Calculated properties

trigonal Ag3LiMg2 (P-3m1) | PBEsol | bulk modulus: 65 GPa
Cu2O (Pn-3m), +1.5% uniaxial strain along [001], other dimensions held | PET-OMat-S (machine-learned potential) (remark: without LO-TO splitting) | highest zone-center phonon frequency: 607 cm⁻¹ [measured: unstrained Cu2O (cuprite, Pn-3m): highest zone-centre phonon = 605 cm⁻¹ (single crystal, infrared reflectance with Kramers-Kronig transformation)]
wurtzite boron monophosphide, +2.4% biaxial strain in the (11-20) plane | LDA | calculated band gap: 1.02 eV [measured: unstrained BP (adamantine, F-43m): band gap = 2.0 eV (300 K)]
trigonal AlN2W (P3m1) | r2SCAN | volume: 11.1 Å³ per atom
KSnSb (P63mc) | PET-OMAD-S (machine-learned potential) | shear modulus (Hill average): 12.64 GPa | Young's modulus (Hill average): 31.84 GPa | elastic constant C11: 40.21 GPa | elastic constant C12: 15.26 GPa | elastic constant C13: 13.93 GPa | elastic constant C33: 32.86 GPa
tetragonal CSiTi (I-4m2) | PET-OMAD-S (machine-learned potential) | formation energy: -0.08 eV per atom
rhombohedral CHf2O (R3m), on the lattice of Hf2CN | r2SCAN+D3(BJ)-ATM (remark: doubtful) | mean Fermi velocity: 3.467 10⁵ m/s
rhombohedral KNbO3 (R3m) | optB88-vdW | calculated smallest direct gap: 3.115 eV